DFT results

When Sc3InN4 in P4/mmm (-2% uniaxial strain along [100]) is calculated with PET-MAD-S 1.6 (machine-learned potential) (remark: without LO-TO splitting), the highest zone-center phonon frequency is 616 cm-1.

We ran DFT (PBEsol) on Mg3Cd in Pm-3m (+0.8% uniaxial strain along [001]) (remark: without LO-TO splitting) and found that its highest zone-center phonon frequency is 253 cm-1.

Measurements on ZrC (Fm-3m) at ambient pressure find a zone-centre TO phonon of 13 THz, or 434 cm⁻¹ (zone-centre optical mode, TO and LO not distinguished). When B1 ZrC (10 GPa) is calculated with PET-MAD-S 1.6 (machine-learned potential) (remark: without LO-TO splitting), the highest zone-center phonon frequency is 427 cm-1.

As measured, ZnGeN2 (Pna21) has a highest zone-centre phonon of 785.9 cm⁻¹ (single crystal, polarized micro-Raman). When ZnGeN2 in R3m, rhombohedral is calculated with PET-OMat-S (machine-learned potential) (remark: without LO-TO splitting), the highest zone-center phonon frequency is 732 cm-1.

When an ultrathin sheet of GeSb2Te4 is calculated with DFT-LDA (remark: without LO-TO splitting), the highest zone-center phonon frequency is 192 cm-1.

We ran rigid-ion Morse (force field) on BaSrTi2O6 in R3m (remark: doubtful; without LO-TO splitting) and found that its highest zone-center phonon frequency is 812 cm-1.

When ZrW2 in Fd-3m, cubic ((001) in-plane biaxial strain of -1.2%) is calculated with DFT (PBE) (remark: without LO-TO splitting), the highest zone-center phonon frequency is 262 cm-1.

We ran MACE-MPA-0 (machine-learned potential) on Co3Ni4Si4 in P3m1, trigonal (remark: without LO-TO splitting) and found that its highest zone-center phonon frequency is 401 cm-1.

We ran DFT (PBEsol) on Al2PAs in Pmn21, orthorhombic ((001) in-plane biaxial strain of +0.8%) (remark: without LO-TO splitting) and found that its highest zone-center phonon frequency is 413 cm-1.

When Pb4SSe3 in P4/mmm, tetragonal is calculated with PET-OMAD-S (machine-learned potential) (remark: without LO-TO splitting), the highest zone-center phonon frequency is 166 cm-1.

We ran DFT (PBEsol) on Si2GeSn in P-4m2, tetragonal ((001) in-plane biaxial strain of -1%) (remark: without LO-TO splitting) and found that its highest zone-center phonon frequency is 379 cm-1.

When Li2Ag in P6/mmm, hexagonal is calculated with PET-MAD-S 1.6 (machine-learned potential) (remark: without LO-TO splitting), the highest zone-center phonon frequency is 398 cm-1.

In experiments on SrS (Fm-3m), the zone-centre TO phonon is 185 cm⁻¹. When B1 SrS is calculated with DFT (PBE) (remark: without LO-TO splitting), the highest zone-center phonon frequency is 173 cm-1.

We ran DFT (PBEsol) on ZrSi5C6 in P3m1, trigonal (remark: without LO-TO splitting) and found that its highest zone-center phonon frequency is 894 cm-1.

When ScGaN2 in P3m1 (on the lattice of InGaN2) is calculated with PET-OMat-S (machine-learned potential) (remark: without LO-TO splitting), the highest zone-center phonon frequency is 572 cm-1.

We ran DFT (r2SCAN) on CaMg2Bi2 in P-3m1 (+1% biaxial strain in the (0001) plane) (remark: without LO-TO splitting) and found that its highest zone-center phonon frequency is 238 cm-1.